{"compound": "In2GaAl2Sb5", "space_group": "I-4m2", "method": "DFT (r2SCAN)", "remark": "without LO-TO splitting", "ω_max(Γ) [cm-1]": 326}
{"compound": "Sn2Si7C", "space_group": "R3m", "system": "+1.5% biaxial strain in the (0001) plane", "method": "MACE-MPA-0 (machine-learned potential)", "remark": "without LO-TO splitting", "ω_max(Γ) [cm-1]": 550}
{"compound": "TaWSe3Te", "space_group": "P3m1", "system": "+3% biaxial strain in the (0001) plane, other dimensions held", "method": "rVV10", "remark": "without LO-TO splitting", "ω_max(Γ) [cm-1]": 260}
{"compound": "3R-MoTe2", "space_group": "R3m", "method": "rVV10", "remark": "without LO-TO splitting", "ω_max(Γ) [cm-1]": 269, "measured": "MoTe2 (P63/mmc): highest zone-centre phonon = 290 cm⁻¹ (micro-Raman)"}
{"compound": "TaAg2Al3", "space_group": "P4mm", "method": "hybrid DFT (HSE06)", "remark": "without LO-TO splitting", "ω_max(Γ) [cm-1]": 298}
{"compound": "Zr4InSnN2", "space_group": "P-6m2", "method": "DFT (PBEsol)", "remark": "without LO-TO splitting", "ω_max(Γ) [cm-1]": 525}
{"compound": "HfZrS2Te2", "space_group": "P-3m1", "system": "+0.5% biaxial strain in the (0001) plane", "method": "r2SCAN+rVV10", "remark": "without LO-TO splitting", "ω_max(Γ) [cm-1]": 311}
{"compound": "In3Al2SbSe6", "space_group": "C2/m", "method": "DFT (r2SCAN)", "remark": "without LO-TO splitting", "ω_max(Γ) [cm-1]": 286}